First-principles data

At the GGA-PBE level, silicon-I shows an aggregate compressional wave velocity V_P of 8.752 km s⁻¹, a transverse elastic wave velocity in the polycrystal of 5.347 km s⁻¹ and a Debye temperature from elastic constants of 643.3 K. In experiments on it, the longitudinal speed of sound is 8430 m/s, the transverse speed of sound is 5.5 km/s and the Debye temperature is 630 K (approximate value).

At the PBEsol+D3 level, cubic zinc sulfide shows an aggregate compressional wave velocity V_P of 5.973 km s⁻¹, a transverse elastic wave velocity in the polycrystal of 3.030 km s⁻¹ and a Debye temperature from elastic constants of 378.6 K. Experiment gives it a longitudinal speed of sound of 5.4 km/s (from the elastic moduli and density), a transverse speed of sound of 2.56 km/s (sphalerite) and a Debye temperature of 310 K (sphalerite).

According to PET-OMat-S (machine-learned potential), CrReO₄ (P4̄3m) has an aggregate compressional wave velocity V_P of 3.129 km s⁻¹, a transverse elastic wave velocity in the polycrystal of 1.825 km s⁻¹ and a Debye temperature from elastic constants of 246.1 K.

According to r²SCAN, MgAgAs-type ScAuSn has an aggregate compressional wave velocity V_P of 4.362 km s⁻¹, a transverse elastic wave velocity in the polycrystal of 2.401 km s⁻¹ and a Debye temperature from elastic constants of 282.2 K.

At the LDA level, 3C-SiC (F-43m) shows an aggregate compressional wave velocity V_P of 12.18 km s⁻¹, a transverse elastic wave velocity in the polycrystal of 7.677 km s⁻¹ and a Debye temperature from elastic constants of 1159 K. In the lab, it shows a longitudinal speed of sound of 11.2 km/s (cubic) and a Debye temperature of 1200 K (3C, quoted as acoustic-phonon Debye temperature, approximate). In the lab, SiC (phase not stated) shows a transverse speed of sound of 7.5 km/s (ceramic, 298 K, hot-pressed).

According to GGA-PBE, ZnCdHg2S4 (P-42m) has an aggregate compressional wave velocity V_P of 3.724 km s⁻¹, a transverse elastic wave velocity in the polycrystal of 1.815 km s⁻¹ and a Debye temperature from elastic constants of 208.0 K.

According to GFN1-xTB (tight binding), Al₂Ga₂SbAs₃ (Cmm2) has an aggregate compressional wave velocity V_P of 4.393 km s⁻¹, a transverse elastic wave velocity in the polycrystal of 2.198 km s⁻¹ and a Debye temperature from elastic constants of 254.8 K.

At the GGA-PBE level, CoAgAl (P3m1) shows an aggregate compressional wave velocity V_P of 4.728 km s⁻¹, a transverse elastic wave velocity in the polycrystal of 2.268 km s⁻¹ and a Debye temperature from elastic constants of 311.2 K.

According to PET-OMAD-S (machine-learned potential), SnC₃Si₈ (Cm) has an aggregate compressional wave velocity V_P of 8.187 km s⁻¹, a transverse elastic wave velocity in the polycrystal of 4.781 km s⁻¹ and a Debye temperature from elastic constants of 634.2 K.

According to PET-MAD-S 1.6 (machine-learned potential), Al₄PSb₂As (Cm) has an aggregate compressional wave velocity V_P of 5.347 km s⁻¹, a transverse elastic wave velocity in the polycrystal of 3.053 km s⁻¹ and a Debye temperature from elastic constants of 343.8 K.

According to r²SCAN, Sc₄PdPt₃Sb₄ (P4̄3m) has an aggregate compressional wave velocity V_P of 4.725 km s⁻¹, a transverse elastic wave velocity in the polycrystal of 2.562 km s⁻¹ and a Debye temperature from elastic constants of 306.8 K.

According to PET-OMat-S+D3(BJ) (machine-learned potential), perovskite RbMnF3 (Pm-3m) (remark: not the ground state) has an aggregate compressional wave velocity V_P of 4.943 km s⁻¹, a transverse elastic wave velocity in the polycrystal of 2.695 km s⁻¹ and a Debye temperature from elastic constants of 357.3 K. When it is measured, the longitudinal speed of sound is 5.109 km/s (perovskite (cubic), 295 K, Hill average from single-crystal constants, ultrasonic pulse), the transverse speed of sound is 2.811 km/s (cubic perovskite, 295 K, Hill average of single-crystal elastic constants, ultrasonic pulse) and the Debye temperature is 386 K (single crystal, from elastic constants, from single-crystal elastic constants).

According to r²SCAN, ordered Sn₀.₃₇₅Ge₀.₆₂₅ (P4̄3m) has an aggregate compressional wave velocity V_P of 4.457 km s⁻¹, a transverse elastic wave velocity in the polycrystal of 2.653 km s⁻¹ and a Debye temperature from elastic constants of 290.5 K.

At the PBE+D3(BJ) level, Mg3CdO4 (P-43m) shows an aggregate compressional wave velocity V_P of 6.415 km s⁻¹, a transverse elastic wave velocity in the polycrystal of 3.026 km s⁻¹ and a Debye temperature from elastic constants of 431.9 K.

At the GFN1-xTB (tight binding) level, InGaAl₁₀As₁₂ (Amm2) shows an aggregate compressional wave velocity V_P of 4.860 km s⁻¹, a transverse elastic wave velocity in the polycrystal of 2.447 km s⁻¹ and a Debye temperature from elastic constants of 290.9 K.

According to GFN1-xTB (tight binding), zinc-blende gallium phosphide (F4̄3m) has an aggregate compressional wave velocity V_P of 5.696 km s⁻¹, a transverse elastic wave velocity in the polycrystal of 3.217 km s⁻¹ and a Debye temperature from elastic constants of 377.1 K. As measured, GaP (F-43m) has a longitudinal speed of sound of 6.33 km/s, a transverse speed of sound of 3.75 km/s and a Debye temperature of 446 K (300 K).

At the GGA-PBE level, rock-salt barium selenide shows an aggregate compressional wave velocity V_P of 3.632 km s⁻¹, a transverse elastic wave velocity in the polycrystal of 2.087 km s⁻¹ and a Debye temperature from elastic constants of 207.2 K.

According to r²SCAN, rock-salt zinc oxide has an aggregate compressional wave velocity V_P of 6.484 km s⁻¹, a transverse elastic wave velocity in the polycrystal of 3.273 km s⁻¹ and a Debye temperature from elastic constants of 512.1 K. Measurements on ZnO (hexagonal, point group 6mm, P63mc) find a longitudinal speed of sound of 6400 m/s (single crystal, extensional mode). Measurements on ZnO (wurtzite, P63mc) find a transverse speed of sound of 2945 m/s and a Debye temperature of 419.1 K (298 K, from elastic constants, Hill average of single-crystal elastic constants, ultrasonic pulse).

At the SevenNet-0 (machine-learned potential) level, RbHgF3 (Pm-3m) shows an aggregate compressional wave velocity V_P of 3.345 km s⁻¹, a transverse elastic wave velocity in the polycrystal of 1.590 km s⁻¹ and a Debye temperature from elastic constants of 196.6 K.

According to PET-OMat-S (machine-learned potential), spinel cadmium thioaluminate has an aggregate compressional wave velocity V_P of 5.815 km s⁻¹, a transverse elastic wave velocity in the polycrystal of 2.885 km s⁻¹ and a Debye temperature from elastic constants of 355.7 K.

According to GGA-PBEsol, Bi₂NbVO₈ (I4̄m2) has an aggregate compressional wave velocity V_P of 5.117 km s⁻¹, a transverse elastic wave velocity in the polycrystal of 2.309 km s⁻¹ and a Debye temperature from elastic constants of 315.1 K.

At the GGA-PBEsol level, GaAl₃SbAs₃ (Pm) shows an aggregate compressional wave velocity V_P of 5.158 km s⁻¹, a transverse elastic wave velocity in the polycrystal of 2.891 km s⁻¹ and a Debye temperature from elastic constants of 330.5 K.

According to GGA-PBEsol, ringwoodite (magnesium orthosilicate) has an aggregate compressional wave velocity V_P of 9.838 km s⁻¹, a transverse elastic wave velocity in the polycrystal of 5.794 km s⁻¹ and a Debye temperature from elastic constants of 905.5 K. As measured, Mg2SiO4 (Fd-3m) has a longitudinal speed of sound of 9.79 km/s (spinel, 298 K, isotropic aggregate (VRH)), a transverse speed of sound of 5.77 km/s (ringwoodite, anhydrous) and a Debye temperature of 1019 K (spinel, calorimetric, from heat capacity at 350-700 K).

At the LDA level, Cd4Zn2SeSTe4 (C2) shows an aggregate compressional wave velocity V_P of 3.642 km s⁻¹, a transverse elastic wave velocity in the polycrystal of 1.760 km s⁻¹ and a Debye temperature from elastic constants of 193.5 K.

According to PET-OMat-S+D3(BJ) (machine-learned potential), Al₂InGa₉N₁₂ (P31m) has an aggregate compressional wave velocity V_P of 7.455 km s⁻¹, a transverse elastic wave velocity in the polycrystal of 4.339 km s⁻¹ and a Debye temperature from elastic constants of 632.6 K.

According to SevenNet-0 (machine-learned potential), A15 Ta₃Sb has an aggregate compressional wave velocity V_P of 4.676 km s⁻¹, a transverse elastic wave velocity in the polycrystal of 2.304 km s⁻¹ and a Debye temperature from elastic constants of 290.5 K.

At the PET-OMat-S (machine-learned potential) level, InGa₃Sb₃As (Amm2) shows an aggregate compressional wave velocity V_P of 3.867 km s⁻¹, a transverse elastic wave velocity in the polycrystal of 2.220 km s⁻¹ and a Debye temperature from elastic constants of 236.5 K.

At the SevenNet-l3i5 (machine-learned potential) level, InGaNAs (Pm) shows an aggregate compressional wave velocity V_P of 4.070 km s⁻¹, a transverse elastic wave velocity in the polycrystal of 1.957 km s⁻¹ and a Debye temperature from elastic constants of 244.7 K.

According to GGA-PBEsol, cubic perovskite cesium strontium fluoride has an aggregate compressional wave velocity V_P of 4.115 km s⁻¹, a transverse elastic wave velocity in the polycrystal of 2.230 km s⁻¹ and a Debye temperature from elastic constants of 267.1 K.

According to GGA-PBE, NaLiSn₄As₄ (P2/m) has an aggregate compressional wave velocity V_P of 3.165 km s⁻¹, a transverse elastic wave velocity in the polycrystal of 1.659 km s⁻¹ and a Debye temperature from elastic constants of 187.4 K.

According to PET-OMat-S (machine-learned potential), GaAl3B2AsP5 (Cm) has an aggregate compressional wave velocity V_P of 7.443 km s⁻¹, a transverse elastic wave velocity in the polycrystal of 4.339 km s⁻¹ and a Debye temperature from elastic constants of 547.7 K.

According to GGA-PBEsol, YSc3In2N6 (Pmmm) has an aggregate compressional wave velocity V_P of 7.604 km s⁻¹, a transverse elastic wave velocity in the polycrystal of 4.441 km s⁻¹ and a Debye temperature from elastic constants of 636.4 K.